Calculated properties

At the DFT-LDA level, SnSb2Te4 in R-3m shows an atomic volume of 31 Å3/atom. Measurements on it find a volume of 31.94 Å³/atom (diffraction). According to Stillinger-Weber (force field), Zn3S2Se in R3m has an atomic volume of 21 Å3/atom. According to DFT (PBEsol), NaZnP in P4/nmm has an atomic volume of 18 Å3/atom. According to LAK, Sn2Pb2SSe2Te in Pmmm has an atomic volume of 31 Å3/atom. At the SevenNet-l3i5 (machine-learned potential) level, Nb2MoCo9 in R3m shows an atomic volume of 12 Å3/atom. According to MACE-MPA-0 (machine-learned potential), NaLaO2 in I4_1/amd has an atomic volume of 17 Å3/atom. According to PET-OMat-S+D3(BJ) (machine-learned potential), InGaAlN3 in Cm has an atomic volume of 12 Å3/atom. At the DFT (PBE) level, Ti4CN3 in P4/mmm shows an atomic volume of 10 Å3/atom.